When cubic nickel(II) oxide is calculated with rigid-ion Morse (force field) (remark: not the ground state), the atomic volume is 9.2 Å^3/atom. In experiments on it, the volume is 9.12 Å³/atom (diffraction). We ran r²SCAN on CdHgS₂ [P3m1] and found that its calculated lowest direct bandgap is 0.446 eV. When a sheet of In6Se5S is calculated with r²SCAN, the E_vac − E_CBM is 4.31 eV. When 1T-SnSSe (+1% biaxial strain in the (0001) plane) is calculated with GW (G0W0@PBE), the calculated Eg is 1.16 eV. As measured, SnSSe (alloy, P-3m1) has a band gap of 1.59 eV (nanostructure, diffuse reflectance). When MnFe2 [Cmmm] (+1% biaxial strain in the (001) plane) is calculated with GGA-PBE, the length of lattice vector a is 4.038 Å, the lattice parameter b is 8.461 Å, the lattice parameter c is 3.988 Å, the theoretical density is 8.123 g/cm³, the nearest-neighbor distance averaged over all atoms is 2.431 Å and the shortest center-to-vertex distance in the Mn coordination polyhedron is 2.420 Å. We ran GGA-PBE on Mg5Se4Te [I-4m2] and found that its atomic volume is 28.3 Å^3/atom. When WSnSe₄ [Pmn2₁] is calculated with rev-vdW-DF2, the atomic volume is 24.5 Å^3/atom. We ran SevenNet-l3i5 (machine-learned potential) on SnSi₄C₂Ge₃ [Cm] (+2% uniaxial strain along [001]) and found that its strain energy per atom is 2.700 meV per atom and its stress along the uniaxial loading direction (positive for tension) is 2.454 GPa.